r²SCAN gives Ca2Co2BC (space group Imma) a volume per atom of 16.2 A^3/atom.
vdW-DF2 predicts that a Cd_Mo center in Cr3Si-type trimolybdenum silicide (1 of 24 replaced) (remark: doubtful: the average over energy may be far from the value at the Fermi level itself, and can even change the other way) has a near-Fermi-level density of states (DOS, window half-width ≈ 0.4 eV) of 0.536 states/eV per atom.
r2SCAN+D3(BJ) gives a neutral v_W center (site 1 of 3) in NbW3S3Se5 (space group Cm) (24-atom supercell) (remark: doubtful: the cell, or its vacuum, may be too small for this result) an average outward displacement of the defect's nearest neighbors of 0.027 Å and a greatest distance moved by any host atom of 0.438 Å.
HSE06 gives the (111) surface plane of cadmium(II) oxide (CdO) (space group Pm-3n) (film 7.2 angstroms in thickness) a calculated lowest direct band-gap energy E_dir of 2.334 eV. When bulk CdO (Fm-3m) is measured, the smallest direct gap is 2.28 eV (100 K, thermoreflectance).